Computed values

In3Ga3N4As2 (P3m1) by PBEsol -> atomic volume 16.9 Å³ per atom
InGaSb2 (P3m1) by LDA -> atomic volume 30.7 Å³ per atom
Nb7Co6 (R-3m), -0.75% biaxial strain in the (0001) plane by PET-OMat-S (machine-learned potential) -> atomic volume 14.3 Å³ per atom
LiBaB3S6 (Cc), +3% biaxial strain in the (001) plane by PBE -> atomic volume 23.8 Å³ per atom [expt.: unstrained LiBaB3S6 (Cc): volume = 22.00 Å³/atom (diffraction)]
CaGeSi (R3m) by PBEsol -> atomic volume 22.7 Å³ per atom
fluorite TiO2 by PBE+rVV10L -> atomic volume 9.3 Å³ per atom [expt.: TiO2 (P42/mnm): volume = 10.38 Å³/atom (diffraction)]
Cs4MnAs2Cl12 (R-3m) by PBEsol -> atomic volume 28.6 Å³ per atom
RbMn2AsSe (I-4m2) by PBEsol (remark: not the ground state) -> atomic volume 27.0 Å³ per atom
Sn3Si2C3 (Amm2), at 9 GPa by PET-OMAD-S (machine-learned potential) -> atomic volume 16.0 Å³ per atom
GeSi3 (P-4m2) by GFN1-xTB (tight binding) -> atomic volume 22.6 Å³ per atom
Au5Bi (R32), -0.8% uniaxial strain along [1-100] by PBE+D3 -> atomic volume 19.6 Å³ per atom
TiSSe (P-6m2) by GFN1-xTB (tight binding) (remark: doubtful: it relaxed to a cell whose proportions differ from the given one's by over 8%) -> atomic volume 18.0 Å³ per atom
Lu3CuS3Te2 (P-62m), +3% biaxial strain in the (10-10) plane by MACE-MPA-0 (machine-learned potential) -> atomic volume 36.7 Å³ per atom
PbSi2C2Sn (Imm2), at 3 GPa by LDA -> atomic volume 16.9 Å³ per atom
YScAlN3 (I4mm) by revPBE -> atomic volume 12.2 Å³ per atom
Ru3IrO8 (C2/m), +1.5% biaxial strain in the (001) plane by PBEsol -> atomic volume 10.4 Å³ per atom
Ti2NbN3 (C2/m), C2/m order with 50% unlike pairs by LDA -> atomic volume 9.5 Å³ per atom
Al3NAs2 (I-4m2) by PBEsol -> atomic volume 17.7 Å³ per atom
Hf2Zr3VN6 (P3m1) by PBE -> atomic volume 11.4 Å³ per atom
epsilon-GaTe by PBE+D3(BJ) -> atomic volume 29.8 Å³ per atom [expt.: GaTe (C2/m): volume = 29.94 Å³/atom (diffraction)]
SrCaTi2O6 (P4mm) by r2SCAN -> atomic volume 11.8 Å³ per atom
Hf3GeO8 (P-43m) by PBE -> atomic volume 10.8 Å³ per atom
zincblende MgS by PBEsol+U -> atomic volume 22.5 Å³ per atom [expt.: MgS (Fm-3m): volume = 17.61 Å³/atom (diffraction)]
Re2WMoTe8 (Pm) by r²SCAN+rVV10 -> atomic volume 26.0 Å³ per atom